1. (1 1 0) AlRbS₂ surface in #40, 5.2 Å thick film: HSE06 calculated band gap 3.66 eV
2. C₃La₂MoW in #8: BEEF-vdW calculated band gap 0.00 eV
3. (0 1 0) Pd₁₃Sn₂ surface in #2, 11.9 Å thick film: HSE06 calculated band gap 0.00 eV
4. ordered InP₀.₄As₀.₆ in #119: LDA calculated band gap 0.00 eV [experimental value: InP0.4As0.6 (alloy, F-43m): band gap 0.79 eV (film, 77 K, photoluminescence)]
5. C7NH3S in P1: vdW-DF3-opt2 (remark: doubtful: this method may have relaxed the cell to another structure than the given one) calculated band gap 1.27 eV
6. MgAgSn in F-43m, (110) surface, 9.1 Å film: HSE06 calculated band gap 0.00 eV
7. (1 0 0) GaIrSc surface in #62, 9.5 Å thick film: HSE06 calculated band gap 0.00 eV
8. Hf₂Se₆Ti in #162: HSE06+D3 calculated band gap 0.70 eV